β′-AgZn in Pm-3m
functional: PET-OMat-S (machine-learned potential)
formation energy: -0.05 eV/atom
observed: formation enthalpy = -13 kJ/mol